Calculated properties

Crystal, Space group, Case, Theory, Remark, Ionization potential [eV], lab value
InTe, R3m, "sheet, 3 layers", HSE06, doubtful, 5.17, -
GeSiO4, P2/c, "(001) surface, 4.7 Å film", PBEsol, -, 7.58, -
Bi3SbTe6, #8, "nanosheet, 2 layers thick", PBE+D3(BJ), doubtful, 4.85, -
YScN2, P4/mmm, "(110) surface, 16.5 Å film", BLYP, -, 3.01, -
ordered SnS1.5Se0.5, -, nanosheet, LDA, -, 6.34, -
GeSiCSn, #160, "(11-20) face, film thickness 3.8 Å", PBE, -, 4.86, -
lautite (CuAsS), #62, "(010) face, film thickness 5.7 Å", r2SCAN, -, 5.11, -
Pb3S2Se, #71, "(010) face, film thickness 6.0 Å", r2SCAN+rVV10, -, 4.59, -
BaS2, #63, "(001) face, film thickness 12.0 Å", RPBE, -, 3.75, -
AgGaO2, P3m1, "(11-20) surface, 8.0 Å film", WC, "doubtful: the cells may differ in a second way, such as a distortion that only some of them made, so their differences needn't come from the stated change", 6.12, -
ordered InSe0.5S0.5, #160, "nanosheet, 1-layer", PBE+D3, doubtful, 6.43, -
α-GeSe, -, "nanosheet, 1-layer", HSE06@PBE, -, 4.75, "GeSe (orthorhombic (GeS-type, Pnma)): ionisation energy 5.47 eV (photoemission)"
ordered In0.5Ga0.5As, #156, "(11-20) face, film thickness 8.3 Å", LDA, -, 5.34, -
GaSb, -, "(110) face, film thickness 8.8 Å", HSE06, -, 4.91, ionisation energy 4.91 eV ((110) face)
BiSb3Te6, #6, "nanosheet, 2 layers thick", PBE+D3(BJ), -, 4.72, -
InGaNSb, #156, "(11-20) face, film thickness 3.9 Å", PBE, -, 4.75, -
ScInAlN3, #156, "(11-20) face, film thickness 6.3 Å", PBE, -, 4.50, -
HfO2, P42/nmc, "(101) surface, 11.9 Å film", PBE, -, 6.78, -
thortveitite (Sc2Si2O7), C2/m, "(110) surface, 15.4 Å film", LDA, -, 7.37, -
In2GaAs2Sb, Imm2, "(100) surface, 8.6 Å film", PBEsol, -, 4.86, -
bronze-phase TiO2, -, "(001) face, film thickness 6.3 Å", PBE, -, 6.87, "TiO2 (P42/mnm): ionisation energy 7.57 eV (single crystal, (001) face, UPS work function plus XPS valence-band edge)"
CsO, Immm, "(010) surface, 9.5 Å film", PBEsol, -, 2.37, -
Sn2SiGe3, #156, "(11-20) face, hydrogen-terminated film, 4.2 Å thick", WC, -, 4.95, -
monoclinic KO3Cl, -, "(010) face, film thickness 16.8 Å", LDA, -, 6.97, -